formula, space group, case, theory, result, experiment
TiMoN2, P3m1, -, PET-OMat-S (machine-learned potential), isotropic shear modulus μ (Hill approximation) 178.4 GPa; Young's modulus (Voigt–Reuss–Hill average) 448.1 GPa; maximum phonon frequency at Γ (simulation cell) 600.9 cm-1; energy relative to the P63/mmc ordering 2.432 meV atom⁻¹; Hill-averaged Poisson ratio 0.255; longitudinal sound speed in the polycrystalline material 8.706 km/s, -
rhombohedral AlGa2LuS6, R3, -, PET-MAD-S 1.6 (machine-learned potential), isotropic shear modulus μ (Hill approximation) 31.07 GPa; Young's modulus (Voigt–Reuss–Hill average) 83.32 GPa; single-crystal elastic constant C11 139.7 GPa; single-crystal elastic constant C12 74.37 GPa; single-crystal elastic constant C13 55.69 GPa; single-crystal elastic constant C33 136.8 GPa, -
hexagonal TiHfN2, P-6m2, -, SevenNet-0 (machine-learned potential), isotropic shear modulus μ (Hill approximation) 120.1 GPa; Young's modulus (Voigt–Reuss–Hill average) 315.1 GPa; single-crystal elastic constant C11 417.1 GPa; single-crystal elastic constant C12 197.0 GPa; single-crystal elastic constant C13 186.3 GPa; single-crystal elastic constant C33 549.6 GPa, -
trigonal Cd2AsBr, P3m1, constrained to the Cd2AsI lattice, PET-OMAD-S+D3(BJ) (machine-learned potential), isotropic shear modulus μ (Hill approximation) 8.06 GPa; Young's modulus (Voigt–Reuss–Hill average) 21.23 GPa; single-crystal elastic constant C11 61.82 GPa; single-crystal elastic constant C12 35.20 GPa; single-crystal elastic constant C13 7.08 GPa; single-crystal elastic constant C33 13.11 GPa, -
trigonal V6PN2, P-31c, -, PET-OMat-S (machine-learned potential), isotropic shear modulus μ (Hill approximation) 99.80 GPa; Young's modulus (Voigt–Reuss–Hill average) 260.6 GPa; maximum phonon frequency at Γ (simulation cell) 615.8 cm-1; energy relative to the P312 ordering 6.622 meV atom⁻¹, -
hexagonal Co3Zr3Ge2Si, P-62m, -, PET-OMat-S (machine-learned potential), isotropic shear modulus μ (Hill approximation) 76.03 GPa; Young's modulus (Voigt–Reuss–Hill average) 196.3 GPa; single-crystal elastic constant C11 226.8 GPa; single-crystal elastic constant C12 105.9 GPa; single-crystal elastic constant C13 125.0 GPa; single-crystal elastic constant C33 251.7 GPa, -
rhombohedral ZnHg4S2Te3, R3m, -, Stillinger-Weber (force field), isotropic shear modulus μ (Hill approximation) 16.70 GPa; Young's modulus (Voigt–Reuss–Hill average) 45.13 GPa; single-crystal elastic constant C11 71.80 GPa; single-crystal elastic constant C12 39.07 GPa; single-crystal elastic constant C13 38.22 GPa; single-crystal elastic constant C33 81.66 GPa, -
rhombohedral Ti6HfC7, R-3m, -, PET-OMat-S (machine-learned potential), isotropic shear modulus μ (Hill approximation) 160.6 GPa; Young's modulus (Voigt–Reuss–Hill average) 393.6 GPa; single-crystal elastic constant C11 450.9 GPa; single-crystal elastic constant C12 133.5 GPa; single-crystal elastic constant C13 135.8 GPa; single-crystal elastic constant C33 437.6 GPa, -
monoclinic SbTaF8, P2/m, -, SevenNet-0+D3(BJ) (machine-learned potential), isotropic shear modulus μ (Hill approximation) 15.64 GPa; Young's modulus (Voigt–Reuss–Hill average) 38.87 GPa; Hill-averaged Poisson ratio 0.242, -
monoclinic Al3P2As, Cc, -, PET-MAD-S 1.6 (machine-learned potential), isotropic shear modulus μ (Hill approximation) 44.98 GPa; Young's modulus (Voigt–Reuss–Hill average) 112.5 GPa; maximum phonon frequency at Γ (simulation cell) 427.9 cm-1; energy relative to the Imm2 ordering -0.404 meV atom⁻¹, -
zincblende SiGe, -, -, SevenNet-l3i5 (machine-learned potential), isotropic shear modulus μ (Hill approximation) 39.86 GPa; Young's modulus (Voigt–Reuss–Hill average) 102.4 GPa; single-crystal elastic constant C11 122.8 GPa; single-crystal elastic constant C12 57.33 GPa; single-crystal elastic constant C44 45.49 GPa, -
rutile HfO2, P42/mnm, -, MACE-MPA-0 (machine-learned potential), isotropic shear modulus μ (Hill approximation) 103.4 GPa; Young's modulus (Voigt–Reuss–Hill average) 266.6 GPa; total-energy difference E − E_Pca21 -3.73 meV atom⁻¹, "HfO2 (P21/c): shear modulus 109.2 GPa (powder, sonic resonance at room temperature); HfO2 (monoclinic, P21/c): Young's modulus 246 GPa (ceramic, 298 K)"